compound  symmetry  case  functional  remark  result  expt.
rhombohedral Cu1 In1 S2  R3m, No. 160  (11-20) surface, film 7.8 angstroms in thickness  r2SCAN+D4  -  calculated E_g^dir 0.562 eV  bulk Cu1 In1 S2 (chalcopyrite, I-42d): band gap 1.55 eV (single crystal, optical absorption)
cubic F6 Na1 Rb2 Rh1  Fm-3m, No. 225  (1 1 0) surface, film 12.0 angstroms in thickness  HISS  -  calculated E_g^dir 5.299 eV  -
rhombohedral Al1 C1 Ti3  R-3m, No. 166  -  MN15-L  -  electronic DOS in a window of about ±0.4 eV centered on the Fermi energy 0.573 states/eV per atom  -
orthorhombic As4 Ga4 In1 Sb1  Imm2, No. 44  (1 0 0) surface, film 8.3 angstroms in thickness  HSE06  -  surface formation energy 0.57 J/m2  -
tetragonal Cl4 Cs2 O2 Ru1  I4/mmm, No. 139  (1 0 0) surface, film 3.6 angstroms in thickness  GGA-PBEsol  -  VBM depth below vacuum 6.17 eV  -
scheelite CaWO4  -  barium dopant on a calcium site (BaCa), 25% Ba doping  HSE06  -  a 5.384 Å; unit cell dimension c 11.70 Å; mean distance between the dopant and its 8 nearest neighbours 2.660 Å; per-atom volume change ΔV/V_0 7.375 %  -
tetragonal Ge1 S2  I-42d, No. 122  iridium dopant on a germanium site (IrGe), 10% Ir doping  DD-RSH-CAM  doubtful: the run may have ended in a false, metastable or unconverged electronic or spin state  calculated largest energy gap near the Fermi level 0.843 eV; calculated highest occupied to lowest unoccupied eigenvalue gap 0.000 eV  undoped Ge1 S2 (amorphous): optical gap 3.07 eV
orthorhombic Ba1 F4 Mg1  Cmc2_1, No. 36  (0 1 0) surface, film 21.9 angstroms in thickness  HSE06  -  VBM depth below vacuum 9.41 eV  -